Simulation summary

| compound | space group | case | functional | remark | result | experimental value |
|---|---|---|---|---|---|---|
| ErSc | P-6m2 | - | DFT-PBEsol | - | net magnetic moment 0.94 μB/atom | - |
| Pt<sub>2</sub>Ti<sub>2</sub>SiGe | P-4m2, tetragonal | superlattice, 1/1 stacking | DFT (LDA) | doubtful | static dielectric constant 23.4 | - |
| Ir-Pd compound IrPd | Pmmn, orthorhombic | superlattice, 2/2 stacking | DFT-PBEsol | - | volume 14.3 Å³/atom | - |
| Ru2ZnSn | P4/mmm | - | MS2 | doubtful: it includes the strain energy of another functional's geometry | formation energy -0.06 eV/atom | - |
| AlGaAsSb | Pm | 2 + 2 superlattice | PET-OMAD-S (machine-learned potential) | - | formation energy -0.21 eV/atom | - |
| zinc cadmium mercury sulfide (ZnCdHg<sub>2</sub>S<sub>4</sub>) | P3m1, trigonal | superlattice, 1/1 stacking | PET-OMat-S (machine-learned potential) | - | shear modulus (Hill average) 19.07 GPa; Young's modulus (Hill average) 51.18 GPa; elastic constant C11 76.69 GPa; elastic constant C12 42.65 GPa; elastic constant C13 36.53 GPa; elastic constant C33 102.1 GPa | - |
| platinum | Fm-3m, cubic | - | DFT-PBE | - | volume 15.6 Å³/atom | volume 15.09 Å³/atom (diffraction) |
| copper cobalt nickel germanide (CuCoNiGe<sub>2</sub>) | Pm, monoclinic | superlattice, 4/4 stacking | SevenNet-l3i5 (machine-learned potential) | - | formation energy -0.24 eV/atom | - |
| NbTaSrLi<sub>2</sub>O<sub>7</sub> | I4mm, tetragonal | superlattice, 1/1 stacking | HSE06@PBE | - | calculated band gap 3.57 eV | - |
| cesium tin phosphide (CsSnP) | P6<sub>3</sub>mc, hexagonal | - | DFT (r2SCAN) | - | formation energy -0.41 eV/atom | - |
| ZnGeAsP | I2<sub>1</sub>2<sub>1</sub>2<sub>1</sub>, orthorhombic | superlattice, 1/1 stacking | DFT-PBEsol | - | mean distance from As to its 4 nearest neighbours 2.426 Å | - |
| zirconium titanium niobium nitride (ZrTiNbN<sub>3</sub>) | P3m1, trigonal | - | DFT-PBEsol | - | formation energy -1.69 eV/atom | - |
| Al2SeS | - | sheet, two layers, parallel, Se over a hollow | r2SCAN+D3(BJ) | - | electron affinity 3.96 eV | - |
| Nb<sub>2</sub>Ta<sub>2</sub>TiHfC<sub>6</sub> | P3m1, trigonal | superlattice, 2/2 stacking | DFT (r2SCAN) | - | formation energy -0.87 eV/atom | - |
| ScVSiGe | P21 | 2 + 2 superlattice | DFT-PBE | - | density of states within about 0.4 eV of the Fermi level 0.602 states/eV per atom | - |
| tin ditelluride | - | two-dimensional (2D) nanosheet, double layer, interlayer rotation 180°, Te at the Sn top site | PBE+D3(BJ) | - | work function 4.91 eV | - |
| calcite-type aluminum orthoborate | R-3c, rhombohedral | - | MACE-MPA-0 (machine-learned potential) | - | formation energy -2.87 eV/atom | - |
| indium gallium selenide (In<sub>2</sub>GaSe<sub>4</sub>) | - | two-dimensional (2D) nanosheet, parallel-stacked bilayer, Se on top of Se | PBE+D3(BJ) | doubtful | work function 4.13 eV | - |
| Cu2ScGaO4 | P-3m1 | 1 + 1 superlattice | LAK | - | mean electron effective mass 0.51 m_e | - |
| sodium silver chloride (NaAgCl<sub>2</sub>) | P4/mmm, tetragonal | superlattice, 1/1 stacking | PBE0@PBE | - | calculated band gap 3.60 eV | - |
| NbTaAsP | Imm2, orthorhombic | superlattice, 3/3 stacking | SevenNet-0 (machine-learned potential) | - | volume 17.0 Å³/atom | - |
| V-Mn-Sn compound V<sub>3</sub>Mn<sub>3</sub>Sn<sub>2</sub> | P-6m2, hexagonal | - | PW91 | - | density of states within about 0.4 eV of the Fermi level 0.884 states/eV per atom; spin polarisation near the Fermi level 8.20 %; largest spin moment on one atom 1.506 μB | - |
| Pt-Ni-Cu compound PtNi<sub>2</sub>Cu | P3m1, trigonal | - | PET-OMat-S (machine-learned potential) | - | volume 12.6 Å³/atom | - |
| hafnium scandium nitride (HfScN<sub>2</sub>) | P4/nmm, tetragonal | superlattice, 2/2 stacking | DFT-PBE | - | density of states within about 0.4 eV of the Fermi level 0.226 states/eV per atom; shear modulus (Hill average) 167.5 GPa; Young's modulus (Hill average) 404.6 GPa; Poisson's ratio (Hill average) 0.208; longitudinal speed of sound in a polycrystal 7.102 km/s; transverse speed of sound in a polycrystal 4.313 km/s | - |
| molybdenum tetraboride | Immm, orthorhombic | - | DFT-PBE | doubtful: it includes the strain energy of another functional's geometry | formation energy -0.18 eV/atom | - |
| titanium gallium aluminum antimonide (TiGaAl<sub>2</sub>Sb<sub>4</sub>) | P-4m2, tetragonal | - | DFT (r2SCAN) | - | largest spin moment on one atom 0.899 μB | - |
| Al$_2$InGaP$_2$As$_2$ | No. 160 | 1 + 1 superlattice | DFT-PBE | - | hole mass (harmonic mean over directions) 0.203 m_e | - |
| molybdenum disulfide | - | two-dimensional (2D) nanosheet, bilayer, 180° twist, S above a hollow site | hybrid DFT (HSE06) | - | calculated band gap 1.82 eV | - |
| PdNiSiGe | P21 | 2 + 2 superlattice | DFT (LDA) | - | formation energy -0.44 eV/atom | - |
| molybdenum diselenide | - | two-dimensional (2D) nanosheet, double layer, interlayer rotation 180°, Se at the Mo top site | hybrid DFT (HSE06) | - | electron affinity 3.83 eV | - |
| zinc mercury hafnium oxide (ZnHgHf<sub>2</sub>O<sub>6</sub>) | R32, rhombohedral | superlattice, 1/1 stacking | DFT-PBEsol | - | mean electron effective mass 0.42 m_e | - |
| NbTaCN | P3m1, trigonal | superlattice, 3/3 stacking | DFT-PBEsol | - | density 11.35 g/cm³; mean distance to the nearest neighbour 2.214 Å; lattice constant a 2.979 Å; lattice constant c 17.14 Å; mean distance from N to its 6 nearest neighbours 2.237 Å; mean distance from C to its 6 nearest neighbours 2.234 Å | - |